Computed values

- Ir6Sc2B (Fm-3m), (111) facet, 18.4 Å thin film: hybrid DFT (HSE06) calculated band gap 0.00 eV
- Na2KCsTe2 (P-3m1), (10-10) facet, 13.9 Å thin film: AM05 calculated band gap 1.49 eV
- Co7Rh3 (Amm2), (110) facet, 3.9 Å thin film: DFT-PBEsol calculated band gap 0.00 eV
- Ni4Zn, (110) film, about 12 Å thick ({210} on the underlying cubic axes): HISS calculated band gap 0.00 eV
- HfPtSe3Te (Pm): HSE06+D3(BJ) calculated band gap 0.49 eV
- Pd2SrBaP2 (P-3m1): hybrid DFT (HSE06) calculated band gap 0.00 eV
- Sc4C2SbP (Amm2): OFR2 calculated band gap 0.00 eV
- Mn3SnC (Cmcm): hybrid DFT (HSE06) (remark: doubtful: it relaxed to a cell whose proportions differ from the given one's by over 8%) calculated band gap 0.00 eV; vs lab value: Mn3SnC (Pm-3m): band gap 0 eV (a metal, no gap)
- RhSnTe (P21/c), (110) surface, 8.8 Å film: hybrid DFT (HSE06) calculated band gap 0.30 eV
- CaTlI3 (P21/m), sheet, 1 layer: HISS+SOC calculated band gap 3.84 eV
- SrCaMgP2 (Cmc21), (010) surface, 8.2 Å film: hybrid DFT (HSE06) calculated band gap 1.47 eV
- AlIrO4 (Cmmm), (100) facet, 12.4 Å thin film: DFT (LDA) calculated band gap 0.00 eV
- Al3ReU2 (P6_3/mmc): PBEsol+SOC calculated band gap 0.00 eV
- MoNbSi (Pnma), (001) facet, 4.0 Å thin film: DFT-PBEsol calculated band gap 0.00 eV
- TaWCo4 (P63mc), (10-10) surface, 12.1 Å film: r2SCAN+rVV10 calculated band gap 0.00 eV
- Os2B3 (P6_3/mmc), (10-10) facet, 7.6 Å thin film: hybrid DFT (HSE06) calculated band gap 0.00 eV
- RhTaZr2 (P4/mmm): vdW-DF3-opt2 calculated band gap 0.00 eV
- ZnAgHf (P4/nmm), (100) facet, 7.8 Å thin film: DFT-PBEsol calculated band gap 0.00 eV
- SnAgBaNaSe4 (I-4): hybrid DFT (HSE06) calculated band gap 1.70 eV
- InGaAsSb (P4mm), (110) surface, 8.1 Å film: DFT (r2SCAN) calculated band gap 0.00 eV
- Nb3TiCN3 (R3m), (11-20) facet, 6.2 Å thin film: hybrid DFT (HSE06) calculated band gap 0.00 eV
- Lu2Te3 (Fddd), (001) surface, 6.3 Å film: hybrid DFT (HSE06) calculated band gap 1.88 eV
- Cu2Al, (001) film, about 11 Å thick, with In for the outermost Al: hybrid DFT (HSE06) calculated band gap 0.00 eV
- RbFr2Sb (P6_3/mmc), (0001) facet, 18.0 Å thin film: r2SCAN+D3(BJ) calculated band gap 0.28 eV